Crystal, Space group, Case, Method, Remark, Result, experimental value
tetragonal Sb2Ba2CuO6, "I4/mmm, no. 139", -, MACE-MPA-0 (machine-learned potential), -, ΔE_f -1.66 eV atom⁻¹, -
rhombohedral Sc2InGaO6, "R3, no. 146", -, DFT-LDA, doubtful, orientationally averaged effective hole mass (harmonic average) 2.101 m0, -
orthorhombic Ga4N3As, "Pmm2, no. 25", +1.5% shear strain between [010] and [100], GFN1-xTB (tight binding), -, E_strained − E_unstrained 0.325 meV per atom; shear stress τ 0.457 GPa, -
monoclinic ZrS2, "P21/c, no. 14", +1.2% biaxial strain in the (001) plane, GGA-PBEsol, -, unit cell dimension a 6.116 Å; length of lattice vector b 6.422 Å; cell parameter along the c axis 6.232 Å; density ρ 4.278 g/cm^3; average distance from each atom to its closest neighbor 2.536 Å; shortest bond length from Zr to its first coordination sphere 2.500 Å, unstrained ZrS2 (P-3m1): density 3.81 g/cm³
monoclinic CdGeSi2O7, "C2, no. 5", on the lattice of CdSnSi2O7, GGA-PBEsol, -, calculated smallest direct gap 2.107 eV, -
monoclinic GaAl2PAs2, "Cm, no. 8", -0.75% biaxial strain in the (001) plane, GGA-PBEsol, -, V/N 21.8 Å^3/atom, -
monoclinic Fe9CoPtPd, "Pm, no. 6", +0.8% uniaxial strain along [001], GGA-PBEsol, -, net magnetic moment μ 2.20 μB/atom, -
hexagonal HfRuN2, "P-6m2, no. 187", -, PET-OMAD-S (machine-learned potential), without LO-TO splitting, highest Γ-point phonon frequency 575 cm-1, -
rhombohedral Ga3Al2Sb2As3, "R3m, no. 160", -, MACE-MPA-0 (machine-learned potential), without LO-TO splitting, highest Γ-point phonon frequency 337 cm-1, -
rhombohedral MnBi2Se2Te2, "R3m, no. 160", -1% biaxial strain in the (0001) plane, PBE+D3(BJ), -, largest on-site spin moment 4.197 μ_B; E_strained − E_unstrained 1.452 meV per atom; average in-plane stress (tensile positive) -0.797 GPa, -
hexagonal CaMnN2, "P63/mmc, no. 194", no spin, GGA-PBEsol, -, density of states within about 0.4 eV of the Fermi energy 0.978 states/eV per atom, -
trigonal Mo2S3Se, "P3m1, no. 156", -1% uniaxial strain along [0001], PBE+D3(BJ), -, "orientationally averaged effective hole mass (harmonic average) 0.733 m0; E_strained − E_unstrained 0.520 meV per atom; σ (uniaxial, tension positive) -0.709 GPa", -
tetragonal RbZrFeAs2, "I-4m2, no. 119", spins alternating (110) planes, GGA-PBE, doubtful, density of states within about 0.4 eV of the Fermi energy 0.693 states/eV per atom, -
tetragonal NiIn2O4, "I4/mmm, no. 139", -, r2SCAN+rVV10, -, density of states within about 0.2 eV of the Fermi energy 0.100 states/eV per atom; DOS spin polarization near E_F 27.39 %; largest on-site spin moment 1.449 μ_B, -
CuAu-ordered InGaP2, P-4m2, -, GGA-PBEsol, -, orientationally averaged effective hole mass (harmonic average) 0.160 m0, -
trigonal EuAl2Si2, "P-3m1, no. 164", +1% uniaxial strain along [0001], GGA-PBE, -, V/N 21.4 Å^3/atom, "unstrained EuAl2Si2 (P-3m1): volume 21.98 Å³/atom (293 K, diffraction)"